Simulation summary

compound & space group & case & functional & remark & formation energy [eV per atom] & experimental value \\
\hline
Mg5S3SeTe & Imm2 & - & PBEsol & - & -1.23 & - \\
Al$_4$As$_3$Sb & Cm, No. 8 & - & SevenNet-l3i5+D3(BJ) (machine-learned potential) & - & -0.31 & - \\
KInTe$_2$ & I4/mcm, No. 140 & - & PBE & - & -0.80 & - \\
PbSi$_2$Ge$_3$ & P3m1, No. 156 & - & PBE & - & 0.19 & - \\
MnZn$_2$VF$_{10}$ & P2$_1$/c, No. 14 & - & PBE+U & - & -2.80 & - \\
HfNbSi$_2$ & Pmc2$_1$, No. 26 & - & PET-OMAD-S (machine-learned potential) & - & -0.78 & - \\
Na$_2$MnGeO$_5$ & P4/nmm, No. 129 & - & PBE+U & - & -1.96 & - \\
Ag$_3$Au$_3$Sn$_2$ & P-6m2, No. 187 & - & PBEsol & - & -0.07 & - \\
Ga$_4$SeS$_3$ & P-3m1, No. 164 & 17% unlike-species pairs, P-3m1 ordering & PET-OMat-S+D3(BJ) (machine-learned potential) & - & -0.67 & - \\
K$_2$TaNbS$_6$ & Fm-3m, No. 225 & - & PBEsol & doubtful: it includes the strain energy of another functional's geometry & -1.02 & - \\
Sn$_2$W$_2$S$_7$Se & Pm, No. 6 & - & PBE & doubtful: it includes the strain energy of another functional's geometry & -0.26 & - \\
Pt$_3$NiGeSi$_3$ & Pm, No. 6 & - & PET-OMat-S (machine-learned potential) & - & -0.56 & - \\
CdZn$_3$Te$_4$ & Amm2, No. 38 & - & PBE & - & -0.45 & - \\
Nb$_4$V$_2$As$_5$ & Ibam, No. 72 & - & PBE & - & -0.45 & - \\
La$_2$MnFeO$_6$ & R-3, No. 148 & - & PBE & - & -2.55 & - \\
Ga2AlAsSb2 & Imm2 & - & r2SCAN & - & -0.31 & - \\
FeCoNi & Imm2, No. 44 & - & PBEsol & - & 0.02 & - \\
SnPBr & P3m1, No. 156 & - & LDA & - & -0.29 & - \\
Nb$_3$MoSe$_6$Te$_2$ & Pm, No. 6 & - & PET-OMat-S (machine-learned potential) & doubtful: it includes the strain energy of another functional's geometry & -0.69 & - \\
Sn$_5$C$_3$ & Cm, No. 8 & - & LDA & doubtful: it includes the strain energy of another functional's geometry & 0.95 & - \\
Sn$_5$SeTe$_4$ & I4/mmm, No. 139 & - & revTPSS & doubtful: it includes the strain energy of another functional's geometry & -0.34 & - \\
Ba$_2$ZrTiO$_6$ & Fm-3m, No. 225 & - & TPSS & doubtful: it includes the strain energy of another functional's geometry & -3.30 & - \\
CdBi$_4$Te$_7$ & P-3m1, No. 164 & - & MACE-MPA-0 (machine-learned potential) & doubtful: it includes the strain energy of another functional's geometry & -0.29 & - \\
potassium hexabromoselenate (K$_2$SeBr$_6$) & Fm-3m, No. 225 & - & LDA & doubtful: it includes the strain energy of another functional's geometry & -1.21 & - \\
YGa$_2$ & P6/mmm, No. 191 & - & MACE-MPA-0 (machine-learned potential) & - & -0.68 & formation enthalpy -204 kJ/mol (give or take 0.024, by direct synthesis calorimetry) \\
tin disulfide (SnS$_2$) & Fd-3m, No. 227 & - & PBE+D3 & - & -0.49 & SnS2 (P-3m1): formation enthalpy -153.6 kJ/mol, or -0.5307 eV/atom (298 K) \\
Mn$_3$Sb$_4$O$_6$F$_6$ & I-43m, No. 217 & - & PBE+U & - & -2.32 & - \\
Nb2MoVO8 & Pm & - & revTPSS & doubtful: it includes the strain energy of another functional's geometry & -2.17 & - \\
Pb$_2$CuZnO$_4$ & P4/mmm, No. 123 & - & rev-vdW-DF2 & doubtful: it includes the strain energy of another functional's geometry & -1.03 & - \\
Sc$_2$GaAlO$_6$ & R3, No. 146 & - & LDA & - & -3.37 & - \\
Na3Co3MnO8 & R-3m & - & PBE+U & - & -1.68 & - \\
PdPtSn2 & Pmn21 & - & PBEsol & - & -0.57 & - \\